First-principles data

GFN1-xTB (tight binding) gives WMoS2Se2 (P-3m1) (remark: doubtful: it relaxed to a cell whose proportions differ from the given one's by over 8%) an average volume per atom of 18.3 Å³ per atom.

r2SCAN meta-GGA gives AgSbTeSe (R3m) an average volume per atom of 26.0 Å³ per atom.

DFT (PBEsol) predicts that AlP (P-6m2) has an average volume per atom of 16.4 Å³ per atom.

PET-MAD-S 1.6 (machine-learned potential) gives ordered In0.5Sc0.5N (P3m1) (P3m1 order with 12% unlike pairs) an average volume per atom of 14.6 Å³ per atom.

DFT (PBE) gives HfZrO4 (P-4m2) (-0.8% uniaxial strain along [001]) an average volume per atom of 11.3 Å³ per atom.

DFT (PBEsol) gives ordered Sn0.75Ge0.25O2 (I-42m) an average volume per atom of 10.9 Å³ per atom.

GFN1-xTB (tight binding) predicts that TaW6 (I4/mmm) has an average volume per atom of 16.8 Å³ per atom.

DFT (PBEsol) gives GeF2 (P41212) an average volume per atom of 15.9 Å³ per atom. In the lab, GeF2 (P212121) shows a volume of 16.73 Å³/atom (diffraction).

PET-OMAD-S+D3(BJ) (machine-learned potential) gives zinc-blende ZnS (-1% biaxial strain in the (111) plane) an average volume per atom of 18.4 Å³ per atom. Measurements on unstrained ZnS (F-43m) find a volume of 20.51 Å³/atom (diffraction).

MACE-MPA-0 (machine-learned potential) predicts that Si4GeCSn2 (Cm) (-0.75% biaxial strain in the (001) plane) has an average volume per atom of 21.0 Å³ per atom.

rev-vdW-DF2 gives Li2NbSe2 (P-4m2) (P-4m2 order with 100% unlike pairs) an average volume per atom of 21.2 Å³ per atom.

PET-OMat-S (machine-learned potential) gives VW3 (Cmmm) an average volume per atom of 15.5 Å³ per atom.

CHGNet 0.3.0 (machine-learned potential) predicts that Pd3Fe (R-3m) has an average volume per atom of 14.7 Å³ per atom.

PET-OMat-S (machine-learned potential) gives HfTaNbC3 (P-3m1) (P-3m1 order with 0% unlike pairs) an average volume per atom of 11.7 Å³ per atom.

DFT (PBEsol) gives ordered Sn0.2Si0.8C (P3m1) (+0.8% biaxial strain in the (0001) plane) an average volume per atom of 11.6 Å³ per atom.

PBE+D3(BJ) gives WVS3Se (P3m1) an average volume per atom of 17.6 Å³ per atom.

PBE+D3(BJ) predicts that VSnS3Se (P3m1) has an average volume per atom of 20.3 Å³ per atom.

PET-OMAD-S (machine-learned potential) gives HfTiN (Pmn2_1) an average volume per atom of 13.5 Å³ per atom.

DFT (PBE) predicts that TiNbMo4 (P2/m) (at 3 GPa) has an average volume per atom of 15.9 Å³ per atom.

r2SCAN meta-GGA gives ScF3 (Pm-3m) an average volume per atom of 16.5 Å³ per atom. In the lab, it shows a volume of 16.15 Å³/atom (300 K, diffraction).

DFT (PBE) gives TaCo4Al (P-3m1) (no spin) an average volume per atom of 12.2 Å³ per atom.

WC predicts that Ta2O5 (Pbam) has an average volume per atom of 17.0 Å³ per atom. When Ta2O5 (Pmmm) is measured, the volume is 12.73 Å³/atom (diffraction).

EAM (force field) gives MgAg2 (Cmcm) (at 12 GPa) an average volume per atom of 16.7 Å³ per atom.

PW91 gives Ga4PAsSb2 (Cm) (-1.6% biaxial strain in the (001) plane) an average volume per atom of 25.3 Å³ per atom.

SevenNet-l3i5 (machine-learned potential) predicts that CdHg3Zn2Se6 (P3m1) has an average volume per atom of 28.3 Å³ per atom.

r2SCAN meta-GGA gives W6Ir5Pt (Pmm2) an average volume per atom of 15.0 Å³ per atom.

MACE-MPA-0 (machine-learned potential) gives AlInGa4P4As2 (Cm) (+2% biaxial strain in the (100) plane) an average volume per atom of 23.3 Å³ per atom.

PET-OMat-S (machine-learned potential) predicts that Fe6PtCu (P4/mmm) has an average volume per atom of 12.3 Å³ per atom.

SevenNet-l3i5 (machine-learned potential) predicts that Cr4S3Se3 (R3) (-0.8% uniaxial strain along [0001]) has an average volume per atom of 18.8 Å³ per atom.

DFT (PBEsol) predicts that HfRhGe (P-62m) has an average volume per atom of 16.1 Å³ per atom.

SevenNet-l3i5 (machine-learned potential) gives TaO2 (I41/amd) an average volume per atom of 12.3 Å³ per atom. Measurements on TaO2 (I41/a) find a volume of 11.31 Å³/atom (diffraction).

PBE+D3 predicts that MgS (P6_3mc) (-2.4% biaxial strain in the (0001) plane) has an average volume per atom of 22.4 Å³ per atom. In the lab, unstrained MgS (Fm-3m) shows a volume of 17.61 Å³/atom (diffraction).